| Crystal | Space group | Method | Remark | Maximum zone-center phonon frequency (no LO-TO splitting) [cm-1] | expt. |
|---|---|---|---|---|---|
| WSeS | P-6m2, No. 187 | r2SCAN+rVV10 | without LO-TO splitting | 429 | WSeS (P3m1): highest zone-centre phonon 422 cm⁻¹ (film, 1 layer, 10 K, Raman) |
| C14H24Cl12MnN8Nb6 | Fm-3m, No. 225 | r2SCAN+rVV10 | without LO-TO splitting | 3172 | - |
| HgCd(SCN)4 | I-4 | r2SCAN meta-GGA | without LO-TO splitting | 2202 | highest zone-centre phonon 2120 cm⁻¹ (FTIR absorption) |
| Bi2OSe2 | Ibam, No. 72 | r2SCAN+rVV10 | has imaginary modes; without LO-TO splitting | 412 | - |
| 1T-VS2 | P-3m1 | r2SCAN+rVV10 | has imaginary modes; without LO-TO splitting | 393 | highest zone-centre phonon 390 cm⁻¹ (powder, 5 K, far-infrared absorption in a CsI pellet) |
| BaSrCuO3 | C2/m, No. 12 | r2SCAN meta-GGA | without LO-TO splitting | 476 | - |
| Sc3O | P6_322, No. 182 | r2SCAN meta-GGA | has imaginary modes; without LO-TO splitting | 366 | - |
| SrCaSn2O6 | Pmc2_1, No. 26 | r2SCAN meta-GGA | without LO-TO splitting | 739 | - |
| BaCu2SnS4 | C2, No. 5 | r2SCAN meta-GGA | without LO-TO splitting | 372 | - |
| Sr2Sb2O2Te3 | C2/m, No. 12 | r2SCAN+rVV10 | without LO-TO splitting | 581 | - |
| Mn2PdO6 | C2/m | r2SCAN+U+rVV10 | without LO-TO splitting | 636 | - |
| SrIrGe3 | I4mm | r2SCAN meta-GGA | without LO-TO splitting | 234 | - |
| In3SeF7 | P3m1, No. 156 | r2SCAN+rVV10 | without LO-TO splitting | 459 | - |
| NaCaSiO3(OH) | P2_1, No. 4 | r2SCAN meta-GGA | without LO-TO splitting | 2547 | - |
| cubic Laves phase SrPt2 | - | r2SCAN meta-GGA | without LO-TO splitting | 190 | - |
| defect chalcopyrite CdIn2Te4 | - | r2SCAN+rVV10 | without LO-TO splitting | 177 | CdIn2Te4 (I-42m): highest zone-centre phonon 169 cm⁻¹ (infrared reflectivity) |